Calculated properties

| Crystal | Symmetry | System | Functional | Remark | Result | experiment |
|---|---|---|---|---|---|---|
| NbW2CrP2 | P4mm | - | DFT-PBEsol | doubtful: it includes the strain energy of another functional's geometry | formation energy -0.32 eV atom⁻¹ | - |
| ordered Mg0.25Zn0.75O | #8 | - | HSE06@PBE | - | calculated smallest direct gap 3.127 eV | Mg0.25Zn0.75O (alloy, P63mc): band gap 3.83 eV (film, optical absorption) |
| Ti2HgSn | #47 | (1 1 0) surface plane, 9.7-Å-thick slab | DFT-PBEsol | - | work function Φ 4.31 eV | - |
| ordered Ta0.5Nb0.5N | #44 | - | PET-MAD-S 1.6 (machine-learned potential) | - | average volume per atom 10.8 Å³/atom | - |
| tetragonal CaTiO3 perovskite | - | - | DFT-PBE | - | formation energy -3.10 eV atom⁻¹ | CaTiO3 (Pnma): formation enthalpy -1660.6 kJ/mol (298 K) |
| BaSrTi2O6 | Amm2 | - | r2SCAN0 | - | calculated energy gap 4.38 eV | Ba0.5Sr0.5TiO3 (alloy, Pm-3m): optical gap 3.2 eV (film, spin-coated at 8000 rpm on Si(100), annealed 850 C, reflectance Tauc plot) |
| LaCuAl3 | - | (100) film, about 8 Å thick | DFT (LDA) | - | density of electronic states g(E) within roughly 0.2 eV on either side of the Fermi level 0.632 states/eV per atom | - |
| GeSb2Te4 | - | point defect Bi_Sb (site 1 of 2) in a sheet, 1/8 substitution | HSE06@PBE | doubtful | CBM depth below vacuum 4.05 eV | - |
| zinc-blende GaAs | F-43m | Pb substituting for Ga, 1 in 16 | DFT-PBE | - | length of lattice vector a 5.825 angstrom; average distance from the dopant site to its 4 nearest neighbors 2.758 angstrom; atomic volume change ΔΩ/Ω0 3.039 % | - |
| zinc-blende BeSe | F-43m | - | GLLB-SC | - | calculated energy gap 4.08 eV | band gap 4.2 eV |
| ordered Sb2S1.5Te1.5 | #8 | nanosheet, 1-layer | PBE+D3(BJ) | doubtful | CBM depth below vacuum 4.89 eV | - |
| tetragonal SnO | - | nanosheet, 1-layer | r2SCAN+D3(BJ) | - | ionization energy 5.72 eV | SnO (P4/nmm): ionisation energy 4.65 eV (film, p-type, measured in air, photoelectron spectroscopy in air) |
| In | #64 | (0 0 1) surface plane, 12.6-Å-thick slab | PBE+D3(BJ) | - | work function Φ 3.93 eV | In (I4/mmm): work function 4.1 eV (approximate) |
| β-brass (CuZn) | - | (1 1 0) surface plane, 14.7-Å-thick slab | revPBE+D3(BJ) | doubtful: it includes the strain energy of another functional's geometry | surface energy γ 2.21 J/m^2 | - |
| LaYO3 | #156 | (11-20) surface plane, 5.7-Å-thick slab | PBE0@PBE | - | CBM depth below vacuum 0.86 eV | - |
| Pb2ZrTiO6 | #38 | (0 1 0) surface plane, 8.0-Å-thick slab | DFT-PBEsol | - | surface energy γ 0.76 J/m^2 | - |
| ordered Hf0.25Ti0.75O2 | #21 | point defect F_O (site 1 of 3), 1/24 substitution | DFT-PBE | doubtful | total spin moment ms of the cell 0.333 μ_B; largest local magnetic moment (spin contribution) 0.051 μ_B | - |
| MgCdZnO3 | #156 | - | DFT (LDA) | - | calculated maximum bandgap in the neighbourhood of the Fermi energy 0.921 eV; calculated energy separation between the highest filled and lowest empty states 0.921 eV | - |
| W2TiMoO8 | #8 | - | DFT-r2SCAN | - | length of lattice vector a 9.652 angstrom; unit-cell parameter b 3.948 angstrom; lattice parameter c 7.808 angstrom; lattice angle β of the conventional cell 116.9 ° | - |
| BP | P63/mmc | sheet, 2 layers | DFT (LDA) | - | ionization energy 5.37 eV | - |
| ordered Sn0.5Ge0.5O2 | #31 | neutral point defect V_Ge, 24-atom supercell, referenced to the pure elements | PET-OMat-S (machine-learned potential) | - | energy of formation 10.79 eV | - |
| Zr2N | #136 | point defect Hf_Zr, 1/16 substitution | DFT-PBEsol | - | substitution energy E_sub 0.03 eV | - |
| Ga2NP | #160 | (11-20) surface plane, 3.5-Å-thick slab | DFT-PBEsol | - | ionization energy 5.74 eV | - |
| SrMg2FeH8 | P-3m1 | Ga substituting for Mg, 1 in 6 | rSCAN | doubtful | total spin moment ms of the cell 0.439 μ_B; largest local magnetic moment (spin contribution) 0.097 μ_B | - |